formula, symmetry, system, method, remark, result, observed
stishovite (silica), -, +1.2% axial strain in the [110] direction, PBE, -, average transverse strain -0.099 %, -
Zr₅CuPb₃, #193, "biaxially strained by +1% in the (0001) plane, cell otherwise fixed", EAM (force field), doubtful: it relaxed to a cell whose proportions differ from the given one's by over 8%, ΔE vs. the undeformed cell 2.296 meV per atom; avg. in-plane stress (+ = tension) 1.363 GPa, -
CoPt, #221, lattice fixed to that of CoFe, RPBE, -, magnetization M 1.07 μB/atom, "unstrained CoPt (tetragonal, P4/mmm): saturation moment per atom = 1.18 μB (low temperature)"
GeBi3SbTe7, P3m1, -1.5% biaxial strain in the (0001) plane, rVV10, -, ε_⊥ (normal to the (0001) plane) 1.631 %, -
TiTa₂Co₃, #147, -, PBE, -, largest single-site spin moment (m_max) 0.840 μB, -
Fe₆PtNi₅, #123, -0.8% axial strain in the [110] direction, PET-OMat-S (machine-learned potential), -, ΔE vs. the undeformed cell 0.279 meV per atom; uniaxial stress σ (positive in tension) -0.904 GPa, -
TiVFe₂, #123, "(001) biaxial strain, ε = +1%", MACE-MPA-0 (machine-learned potential), -, ΔE vs. the undeformed cell 1.956 meV per atom; avg. in-plane stress (+ = tension) 2.535 GPa, -
Zn₄S₃Te, #8, pressure: 6 GPa, PBE, -, effective mass of electrons 0.17 mₑ, -
SnGeN2, Ima2, -2.25% biaxial strain in the (001) plane, vdW-DF-C09, -, hole effective mass (harmonic mean over directions) 0.534 mₑ; ΔE vs. the undeformed cell 10.72 meV per atom; avg. in-plane stress (+ = tension) -5.564 GPa, -
Sr₂AgO₆I, #225, -, PBEsol, doubtful, longitudinal sound velocity v_l (polycrystalline) 4.891 km/s; shear sound speed (polycrystalline) 1.983 km/s; elastic-constant Debye temperature T_D 276.8 K, -
InPbSe₂, #123, -, PBEsol, -, V/N 26.6 A^3/atom, -
PdWS4, Imma, -, PET-OMat-S (machine-learned potential), -, Hill-averaged shear modulus G_H 15.72 GPa; Hill-averaged Young's modulus 41.70 GPa; Voigt-Reuss-Hill Poisson ratio ν_VRH 0.327; longitudinal sound velocity v_l (polycrystalline) 3.282 km/s; shear sound speed (polycrystalline) 1.665 km/s; elastic-constant Debye temperature T_D 203.2 K, -
YTlBr4, Cmmm, -, MS2, -, hole effective mass (harmonic mean over directions) 0.634 mₑ, -
ScS, Fm-3m, on the lattice of LaS, WC, -, calculated VBM–CBM gap 0.00 eV, -
Fe2Co3Ni3, P-4m2, -, PET-OMat-S (machine-learned potential), -, Hill-averaged shear modulus G_H 87.08 GPa; Hill-averaged Young's modulus 224.1 GPa; elastic constant C11 235.8 GPa; elastic constant C12 135.7 GPa; elastic constant C13 149.4 GPa; elastic constant C33 237.7 GPa, -
C15 NbCr₂, -, -, PBE, -, lattice parameter a 6.941 angstrom; theoretical density 7.823 g/cm^3; average nearest-neighbor distance 2.595 angstrom; shortest Cr–neighbor distance in the first coordination shell 2.454 angstrom; maximum distance from Cr to its first-shell neighbors 2.454 angstrom, "a = 6.99 Å, density = 7.7 g/cm³"
SnTi₂O₆, #5, "biaxially strained by +1.5% in the (001) plane, cell otherwise fixed", B3LYP+D3(BJ)-ATM, -, calculated VBM–CBM gap 5.55 eV, -
Ba10N5ClBr4, R-3m, +0.75% uniaxial strain along [11-20], PBEsol, -, ΔE vs. the undeformed cell 0.208 meV per atom; uniaxial stress σ (positive in tension) 0.337 GPa, -
NaInH4, R-3m, -, PET-MAD-S 1.6 (machine-learned potential), -, heat of formation 0.20 eV atom⁻¹, -
TaRuCoNi, #216, -, PBEsol, -, magnetization M 0.48 μB/atom, -
Mg₂AsI, #160, "(0001) biaxial strain, ε = -3%", PET-OMAD-S (machine-learned potential), -, ΔE vs. the undeformed cell 15.07 meV per atom; avg. in-plane stress (+ = tension) -2.628 GPa, -
SnCdZn₄O₆, #146, -, LDA, -, effective mass of electrons 1.36 mₑ, -
face-centered cubic scandium, -, -, WC, -, D(E) averaged from about 0.4 eV below to about 0.4 eV above E_F 1.792 states/eV per atom, -
Ba4RuCoO8, Cmmm, -, r2SCAN, -, magnetization M 0.00 μB/atom, -